- titanium orthosilicate (TiSiO4) [Cmmm, orthorhombic], -1.6% biaxial strain in the (010) plane: PBE computed E_g^dir 1.061 eV
- aluminum nitride (AlN) [P-6m2, hexagonal]: SevenNet-0+D3(BJ) (machine-learned potential) E − E_WZ 635.6 meV atom⁻¹
- K2PtC2 [P-3m1, trigonal], +4.5% biaxial strain in the (11-20) plane: PET-OMat-S (machine-learned potential) lowest q = 0 optical phonon frequency ν_opt (minus sign if imaginary) 43.99 1/cm
- Ga3AlAs4 [Cm, monoclinic], +1% biaxial strain in the (001) plane, other dimensions held: GFN1-xTB (tight binding) elastic strain energy 1.793 meV atom⁻¹, direction-averaged in-plane stress σ_ip (positive for tension) 1.203 GPa
- BaO6BrCl [Cc, monoclinic], +0.8% biaxial strain in the (010) plane: PBEsol maximum distance from Ba to its first-shell neighbors 2.989 Å, strain perpendicular to the (010) plane -1.224 %
- Mg3Zn2O5 [R-3m]: MACE-MPA-0+D3(BJ) (machine-learned potential) stiffness matrix element C44 77.88 GPa
- Nb4CN3 [P-3m1]: PET-OMat-S (machine-learned potential) volume per atom 11 Å^3/atom
- BaSrZrPbO6 [Pmmm]: LAK computed band gap E_g 2.6 eV
- Mn2OS [R-3m, rhombohedral]: PBEsol largest single-site spin moment (m_max) 4.021 Bohr magnetons, harmonic mean of the directional hole effective masses 0.380 m0
- TiNbCu4 [F-43m, cubic], +1% biaxial strain in the (001) plane: LDA volume per atom 13 Å^3/atom
- Ti2NbMoAl12 [Pmmm], -1.5% biaxial strain in the (100) plane: PET-OMAD-S (machine-learned potential) volume per atom 15 Å^3/atom
- RhCuAl [Fmmm]: MACE-MPA-0 (machine-learned potential) lowest q = 0 optical phonon frequency ν_opt (minus sign if imaginary) -141.6 1/cm
- Ca6AuSiN2 [Fm-3m, cubic], on the lattice of Ca6SiGeN2: r2SCAN N(E) within ~0.2 eV of E_F 0.574 states/eV per atom, modulus of rigidity (Hill average) 39.78 GPa, Hill Young's modulus E_H 98.40 GPa, stiffness matrix element C11 115.7 GPa, stiffness matrix element C12 35.63 GPa, stiffness matrix element C44 39.60 GPa
- PdIn2 [R3m, rhombohedral]: SevenNet-0 (machine-learned potential) stiffness matrix element C11 72.67 GPa, stiffness matrix element C12 77.26 GPa, stiffness matrix element C13 78.39 GPa, stiffness matrix element C33 123.8 GPa, stiffness matrix element C44 5.17 GPa
- YIn4N5 [I4/m, tetragonal]: HSE06@PBE computed E_g^dir 1.707 eV
- W2SSe3 [P2/m, monoclinic], +1% biaxial strain in the (001) plane: MACE-MPA-0+D3(BJ) (machine-learned potential) volume per atom 20 Å^3/atom
- SrCd2As2 [P-3m1], +1% uniaxial strain along [1-100]: optB88-vdW (remark: doubtful: the gap is so narrow that the bands may be crossed or inverted) computed E_g^dir 0.101 eV
- Ge5Si2C3 [Cm, monoclinic]: r2SCAN shortest center-to-vertex distance in the Ge coordination polyhedron 1.924 Å, maximum distance from Ge to its first-shell neighbors 2.879 Å
- K3MoBr6 [Fm-3m, cubic]: LAK (remark: doubtful: the result may have an error that comes from the set-up or the analysis) electron band mass 1.01 m0
- Sr2PdO3 [Immm, orthorhombic]: PET-OMat-S (machine-learned potential) lowest q = 0 optical phonon frequency ν_opt (minus sign if imaginary) -125.3 1/cm
- LaScAl2O6 [P-3m1, trigonal]: SCAN electron band mass 0.42 m0
- hexagonal tungsten carbide [P-6m2, hexagonal]: RPBE volume per atom 11 Å^3/atom [lab value: volume 10.32 Å³/atom (diffraction)]
- Sb4SeTe5, 2D form, +2% biaxial strain in its plane: PBE (remark: without LO-TO splitting) highest phonon wavenumber at q = 0 (without LO–TO splitting) 167 1/cm
- WNbAl10 [P312], -3% uniaxial strain along [0001]: PBEsol elastic strain energy 10.51 meV atom⁻¹, axial stress under uniaxial loading (tensile positive) -7.161 GPa